Crystal  Space group  Case  measured  Method  Remark  Result
LaCuOS  P4/nmm  at 5 GPa  LaCuOS (P4/nmm) at ambient pressure: volume = 17.00 Å³/atom (diffraction)  r2SCAN  -  mean atomic volume 16.1 Å³ per atom
CaMgBiCl  R-3m  -  -  DD-r²SCANH+SOC  -  calculated VBM–CBM gap 1.80 eV
CsLiSnBr4Cl2  C2  -3% biaxial strain parallel to (001)  -  PBEsol  -  lowest optical-branch frequency at the BZ center (negative for an imaginary mode) 29.90 cm⁻¹
CdRhPdZn  F-43m  -  -  WC  -  mean atomic volume 15.0 Å³ per atom
InAl5As6  C222  -  -  LAK  doubtful: it includes the strain energy of another functional's geometry  ΔH_f -0.55 eV/atom
KNbO3  P4mm  -3% uniaxial strain along [001]  unstrained KNbO3 (orthorhombic perovskite, Amm2): highest zone-centre phonon = 600 cm⁻¹ (ceramic, 300 K, Raman)  HSE06  without LO-TO splitting  highest Γ-point phonon frequency 611 cm⁻¹
MgAl2SnO6  R3  -  -  HSE06+BSE  -  index of refraction n at a wavelength of 589 nm accounting for electron-hole attraction 1.907
YScTe  P4/nmm  -  -  PBEsol  -  mean atomic volume 24.1 Å³ per atom
chalcopyrite CdSiAs2  -  ε_biax = +2% in the (100) plane, all other strains zero  unstrained CdSiAs2 (I-42d): band gap = 1.55 eV  HSE06  -  calculated lowest direct bandgap 1.145 eV; total energy per atom referenced to zero strain 8.693 meV atom⁻¹; average in-plane stress (tensile positive) 2.780 GPa
MgPt2Ga  P4/mmm  -  -  MS2  -  mean atomic volume 14.8 Å³ per atom
InSiTe3  P-31m  -  -  LDA  -  lowest optical-branch frequency at the BZ center (negative for an imaginary mode) 30.76 cm⁻¹
BiSeBr  P6_3mc  +1.5% biaxial strain parallel to (0001)  BiSeBr (Pnma): highest zone-centre phonon = 180 cm⁻¹ (film, Raman)  LDA  without LO-TO splitting  highest Γ-point phonon frequency 188 cm⁻¹
K3AgO2  Ibam  -  -  PBEsol  -  VRH shear modulus G 9.43 GPa; Young's modulus (Voigt–Reuss–Hill average) 25.84 GPa; VRH Poisson's ratio 0.370; longitudinal wave speed c_L in a polycrystal 3.591 km s⁻¹; isotropic aggregate V_S 1.630 km s⁻¹
BeCu2SnTe4  I-4  ε_[100] = -0.8%, uniaxial  -  MACE-MPA-0 (machine-learned potential)  -  mean atomic volume 27.7 Å³ per atom
Y2ScZn3  P4/mmm  -  -  PBEsol  -  bulk modulus 72 GPa
Cu2SnGaP4  I-4  fixed Cu2SnSiP4 cell  -  r2SCAN  -  average nearest-neighbor distance 2.281 Å; average distance from the Ga site to its 4 nearest neighbors 2.338 Å
Hf2VAu  P4/mmm  -  -  PBEsol  -  mean atomic volume 18.0 Å³ per atom
B2 RhAl  -  -3% biaxial strain parallel to (110)  -  r2SCAN  -  density of electronic states g(E) within roughly 0.2 eV on either side of the Fermi level 0.274 states/eV per atom; mean carrier speed at the Fermi energy 5.610 10⁵ m/s; total energy per atom referenced to zero strain 33.89 meV atom⁻¹; average in-plane stress (tensile positive) -14.64 GPa
Sc2AgC  R-3m  -  -  r2SCAN  -  (ρλ)_ab 11.16 10⁻¹⁶ Ω m²; ρλ product along [001] 13.78 10⁻¹⁶ Ω m²
MgBeSi2P4  I-4  -  -  r2SCAN  -  calculated VBM–CBM gap 1.57 eV
CaScGa  P4/nmm  -  -  HSE12s+SOC  -  mean atomic volume 26.9 Å³ per atom
CaCdAsH  P63mc  +1% uniaxial strain along [11-20]  -  PBEsol  -  mean atomic volume 19.6 Å³ per atom
Cu2ZnSnSeSTe2  Cm  -  -  HSE06  doubtful  calculated VBM–CBM gap 0.46 eV
Ge3S4Se2  P3m1  -  -  rVV10  -  density of electronic states g(E) within roughly 0.2 eV on either side of the Fermi level 0.202 states/eV per atom; VRH shear modulus G 17.52 GPa; Young's modulus (Voigt–Reuss–Hill average) 45.79 GPa; stiffness matrix element C11 110.4 GPa; stiffness matrix element C12 48.14 GPa; stiffness matrix element C13 18.58 GPa